With PBE, we obtain for rutile ZnF2 a volume of 12 Å³ per atom. Measurements on it find a volume of 11.56 Å³/atom (293 K, diffraction).